Formula	Symmetry	Case	experiment	Method	Remark	Result
CmPd3	Pm-3m	-1.5% uniaxial strain along [110]	-	r²SCAN	-	density of states within about 0.4 eV of the Fermi level 0.417 states/eV per atom; largest spin moment on one atom 6.742 μB; energy relative to the unstrained cell 2.061 meV/atom; uniaxial stress, positive in tension -2.509 GPa
C8H4N2S2	P21/c, #14	at 6 GPa	-	HSE06+D3(BJ)	-	electron effective mass 3.63 electron masses
C3H5Cl5NNb	Pna21	-	-	PET-MAD-S 1.6+D3(BJ) (machine-learned potential)	without LO-TO splitting	highest zone-center phonon 3141 cm⁻¹
In3S4	Fd-3m, #227	uniaxial [001] strain of -0.5%	-	r²SCAN	-	density 4.654 g/cm³; mean distance to the nearest neighbour 2.586 Å; shortest distance from In to its first shell of neighbours 2.553 Å; longest distance from In to its first shell of neighbours 2.676 Å; mean transverse strain 0.209 %
V2CoMg	F-43m	-	-	WC	-	magnetic moment 0.71 μB per atom
Ca2Ru3O8	C2/m, #12	-	-	LDA	doubtful: it includes the strain energy of another functional's geometry	formation energy -2.03 eV per atom
MoNi5Al4	P4/mmm, #123	+1.5% equibiaxial strain in (001)	-	GGA-PBEsol	-	theoretical band gap 0.00 eV
MgAg2Zn	P4/mmm, #123	-	MgAg2Zn (Fm-3m): volume 16.78 Å³/atom (diffraction)	PET-OMAD-S (machine-learned potential)	-	volume 16.3 Å³ per atom